crystal  space group  case  measured  method  remark  calculated band gap E_g [eV]
CsMnO2  Fd-3m, No. 227  -  -  DFT-LDA  -  0.00
PdPt2Sb2  R-3m, No. 166  -  -  SG4  -  0.00
Sn2ZrS4Te2  P-3m1, No. 164  -  -  HSE06 hybrid DFT  -  0.00
Hf3Zr6Ti3Fe2Se4  P31m, No. 157  -  -  r2SCAN meta-GGA  -  0.00
PdAgGa2  P4/mmm, No. 123  on the lattice of PdCuGa2  -  HSE03  -  0.00
molysite (FeCl3)  -  -  -  HSEsol  not the ground state  2.62
BaAlBO3F2  P6_3/m, No. 176  -  BaAlBO3F2 (P-62c): optical gap = 7.52 eV (UV absorption edge)  HSE06 hybrid DFT  -  8.22
Zr2Zn3Al3  Pmmm, No. 47  -1.5% biaxial strain in the (100) plane  -  DFT (PBEsol)  -  0.00
Ti2AuAl  I4/mmm  -  -  WC  -  0.00
PbTi3O7  P21/m  -  -  HSE06 hybrid DFT  -  3.26
MoRh  P4/mmm  -2.4% biaxial strain in the (001) plane, other dimensions held  unstrained MoRh (phase not stated): band gap = 0 eV (a metal, no gap)  DFT-LDA  -  0.00
W2Ru5Co  Amm2, No. 38  -  -  HSEsol+SOC  -  0.00
Ca2Al2O5  Immm, No. 71  -  -  GW (G0W0 from PBEsol)  -  4.31
BaAu4Bi4  I4/m, No. 87  -  -  HSE06 hybrid DFT  -  0.00
SnGeC4  Cm  -  -  HSE06 hybrid DFT  -  0.00
GaSH  P1, No. 1  -  -  HSE06+D3(BJ)  -  3.14
Ag2Al2S3Te  C2, No. 5  +1.6% uniaxial strain along [001]  -  evGW0@r²SCAN  -  2.90
La2Pd2Tl  P4/mbm, No. 127  -  -  HSE06 hybrid DFT  -  0.00
C7H6Cl4N2O2  Cc, No. 9  at 8 GPa  -  PBEsol+D3  -  2.61
CaS2C2O6Br6  R-3, No. 148  -  -  DFT-LDA  -  3.09
NbCl5  P63/mmc  -  NbCl5 (C2/m): band gap = 2.7 eV  r2SCAN meta-GGA  -  3.02
Ni7Zn3  C2/m, No. 12  spins alternating (010) planes  -  MS1  -  0.00
BiAs2InSe2Te4  Pm, No. 6  -  -  rev-vdW-DF2  doubtful: the gap is so narrow that the bands may be crossed or inverted  0.02
Sr4Te3S  Pm-3m, No. 221  -  -  GW (G0W0 from PBE)  -  2.84
NaHCl2  Pnnm, No. 58  +1.5% uniaxial strain along [010]  -  evGW0@r²SCAN  -  8.91
AlGaB4  C2/m, No. 12  -  -  HSE06 hybrid DFT  -  0.00
TaTiMoPd  P4mm, No. 99  on the lattice of HfTiMoPd  -  HSE06 hybrid DFT  -  0.00
SO3  P-42_1c, No. 114  at 4 GPa  -  rev-vdW-DF2  -  5.24
CoAu2Sn2  P3m1, No. 156  -  -  HSEsol  -  0.00
Mo2SSe2Te  P3m1  +3% biaxial strain in the (0001) plane, other dimensions held  -  LDA+SOC  doubtful: the gap is so narrow that the bands may be crossed or inverted  0.04
MnCo2InN  P4/mmm, No. 123  -0.8% uniaxial strain along [001]  -  HSE06 hybrid DFT  -  0.00
Cu2GaAlO4  P-3m1, No. 164  +1.6% biaxial strain in the (0001) plane, other dimensions held  unstrained CuAl0.5Ga0.5O2 (alloy, R-3m): band gap = 2.84 eV (optical absorption)  PBE0  -  3.08